First-principles data

IrAgCu2 in Pmm2 by LDA → density of states within about 0.2 eV of the Fermi level 0.755 states/eV per atom, mean Fermi velocity 3.486 10⁵ m/s, Drude plasma energy (mean over directions) 5.322 eV, resistivity times mean free path, ρλ (mean over directions) 8.788 10⁻¹⁶ Ω m²
Hg3BeSe2Te2 in R3m by optPBE-vdW → density of states within about 0.2 eV of the Fermi level 0.054 states/eV per atom
ZnCdGe in Cmcm by AM05 (remark: doubtful: the cell's symmetry or starting geometry may have kept it from a lower structure) → density of states within about 0.2 eV of the Fermi level 0.360 states/eV per atom
Ga2AlAs3 in P-3m1 by r2SCAN → density of states within about 0.2 eV of the Fermi level 0.465 states/eV per atom, Drude plasma energy (mean over directions) 6.840 eV, Drude plasma energy (in the basal plane) 6.897 eV, Drude plasma energy (along c) 6.723 eV, resistivity times mean free path, ρλ (mean over directions) 9.475 10⁻¹⁶ Ω m², resistivity times mean free path, ρλ (in the basal plane) 9.348 10⁻¹⁶ Ω m²
Ga3CuY2 in Cm by WC → density of states within about 0.2 eV of the Fermi level 0.638 states/eV per atom
Zr2N2Te in P6_3/mmc, -1% biaxial strain in the (0001) plane by rev-vdW-DF2 → density of states within about 0.2 eV of the Fermi level 0.119 states/eV per atom
ZrTaN2 in Pmc2_1 by r2SCAN → density of states within about 0.2 eV of the Fermi level 0.292 states/eV per atom
WVCN in P3m1, -0.8% uniaxial strain along [11-20] by r2SCAN → density of states within about 0.2 eV of the Fermi level 0.177 states/eV per atom, mean Fermi velocity 2.843 10⁵ m/s, energy relative to the unstrained cell 1.170 meV/atom, uniaxial stress, positive in tension -5.016 GPa
NiPtRu2 in Cmmm by HSE06 → density of states within about 0.2 eV of the Fermi level 0.869 states/eV per atom, mean Fermi velocity 5.596 10⁵ m/s, shear modulus (Hill average) 153.8 GPa, Young's modulus (Hill average) 394.4 GPa, Poisson's ratio (Hill average) 0.282, longitudinal speed of sound in a polycrystal 5.930 km/s
AlHf2C in R3m by PBEsol → density of states within about 0.2 eV of the Fermi level 0.294 states/eV per atom, mean Fermi velocity 5.306 10⁵ m/s, shear modulus (Hill average) 105.9 GPa, Young's modulus (Hill average) 254.5 GPa, elastic constant C11 298.3 GPa, elastic constant C12 70.02 GPa
CoMnTe in F-43m, +3% uniaxial strain along [111], other dimensions held by rMS-RPBEl → density of states within about 0.2 eV of the Fermi level 0.456 states/eV per atom, mean Fermi velocity 4.313 10⁵ m/s, spin polarisation near the Fermi level 97.82 %, largest spin moment on one atom 3.792 μB, energy relative to the unstrained cell 7.139 meV/atom, uniaxial stress, positive in tension 4.865 GPa
SnGa2Sr3Si in Imm2 by HSE06 → density of states within about 0.2 eV of the Fermi level 0.249 states/eV per atom, shear modulus (Hill average) 31.61 GPa, Young's modulus (Hill average) 75.85 GPa, Poisson's ratio (Hill average) 0.200, longitudinal speed of sound in a polycrystal 4.340 km/s, transverse speed of sound in a polycrystal 2.658 km/s
HfNb8 in I4/mmm by PBEsol → density of states within about 0.2 eV of the Fermi level 1.469 states/eV per atom
Ir2Na in Fd-3m by HISS → density of states within about 0.2 eV of the Fermi level 0.438 states/eV per atom, shear modulus (Hill average) 60.35 GPa, Young's modulus (Hill average) 162.3 GPa, elastic constant C11 245.0 GPa, elastic constant C12 139.5 GPa, elastic constant C44 66.01 GPa
Ti2NbMoSi4 in Pmm2 by rSCAN → density of states within about 0.2 eV of the Fermi level 0.516 states/eV per atom
MoSi in P4/nmm by N12 → density of states within about 0.2 eV of the Fermi level 0.391 states/eV per atom, mean Fermi velocity 3.963 10⁵ m/s, Drude plasma energy (mean over directions) 3.688 eV, Drude plasma energy (in the basal plane) 3.825 eV, Drude plasma energy (along c) 3.398 eV, resistivity times mean free path, ρλ (mean over directions) 17.49 10⁻¹⁶ Ω m²
AlB2-type YSi2 by PBEsol → density of states within about 0.2 eV of the Fermi level 0.602 states/eV per atom, mean Fermi velocity 6.547 10⁵ m/s
La3CSb in Pm-3m by PBEsol+SOC → density of states within about 0.2 eV of the Fermi level 0.753 states/eV per atom
W3V2 in R-3m by LDA → density of states within about 0.2 eV of the Fermi level 0.543 states/eV per atom
Ni2Ti in Cmcm, +2% uniaxial strain along [010] by r2SCAN+rVV10 (remark: doubtful: the average over energy may be far from the value at the Fermi level itself, and can even change the other way) → density of states within about 0.2 eV of the Fermi level 0.846 states/eV per atom
SnTi3 in Pm-3m, +1% uniaxial strain along [111], other dimensions held by vdW-DF-cx → density of states within about 0.2 eV of the Fermi level 1.482 states/eV per atom, energy relative to the unstrained cell 1.038 meV/atom, uniaxial stress, positive in tension 2.373 GPa
body-centered cubic Mo, +1.6% biaxial strain in the (111) plane, other dimensions held by revTPSS → density of states within about 0.2 eV of the Fermi level 0.614 states/eV per atom, mean Fermi velocity 7.782 10⁵ m/s, Drude plasma energy (mean over directions) 8.311 eV, Drude plasma energy (in the basal plane) 8.315 eV, Drude plasma energy (along c) 8.302 eV, resistivity times mean free path, ρλ (mean over directions) 6.328 10⁻¹⁶ Ω m²; vs experiment: Mo (Im-3m): product of resistivity and mean free path 7.7 10⁻¹⁶ Ω m² (film, 295 K, by Fuchs' model, Fuchs-Sondheimer fit of resistivity against thickness); unstrained Mo (Im-3m): plasma energy 7.5 eV, plasma energy 7.46 eV (by Drude fit to optical constants)
MoN in P6_3/mmc, +1.2% biaxial strain in the (10-10) plane by rMS-RPBEl → density of states within about 0.2 eV of the Fermi level 0.368 states/eV per atom, energy relative to the unstrained cell 6.409 meV/atom, mean in-plane stress, positive in tension 8.874 GPa
TiTaCuC in R3m, on the lattice of TiTaAuC by TM → density of states within about 0.2 eV of the Fermi level 0.529 states/eV per atom, mean Fermi velocity 2.421 10⁵ m/s
TiVCN in R3m, at 7.5 GPa by vdW-DF2 → density of states within about 0.2 eV of the Fermi level 0.472 states/eV per atom, mean Fermi velocity 3.834 10⁵ m/s
Co5Ni in P4/mmm by PBEsol → density of states within about 0.2 eV of the Fermi level 1.092 states/eV per atom, spin polarisation near the Fermi level -71.84 %, shear modulus (Hill average) 120.0 GPa, Young's modulus (Hill average) 308.6 GPa, elastic constant C11 435.9 GPa, elastic constant C12 97.81 GPa
NbTiHfGe in P4mm by rVV10 → density of states within about 0.2 eV of the Fermi level 0.760 states/eV per atom, mean Fermi velocity 3.313 10⁵ m/s
1T-TaS2 in P-3m1, +2.4% biaxial strain in the (0001) plane, other dimensions held by r2SCAN+D3(BJ) → density of states within about 0.2 eV of the Fermi level 0.587 states/eV per atom, mean Fermi velocity 4.852 10⁵ m/s, energy relative to the unstrained cell 14.44 meV/atom, mean in-plane stress, positive in tension 4.632 GPa
GaZn2YMg in I-4m2 by LDA → density of states within about 0.2 eV of the Fermi level 0.452 states/eV per atom
WSeTe in C2/m, -3% biaxial strain in the (100) plane by HSE06+D3(BJ) → density of states within about 0.2 eV of the Fermi level 0.199 states/eV per atom, energy relative to the unstrained cell 27.81 meV/atom, mean in-plane stress, positive in tension -7.062 GPa
KSi in P3m1 by MN15-L → density of states within about 0.2 eV of the Fermi level 0.394 states/eV per atom, mean Fermi velocity 3.339 10⁵ m/s
EuPdGe3 in I4mm by PBEsol+U+SOC (remark: doubtful) → density of states within about 0.2 eV of the Fermi level 0.346 states/eV per atom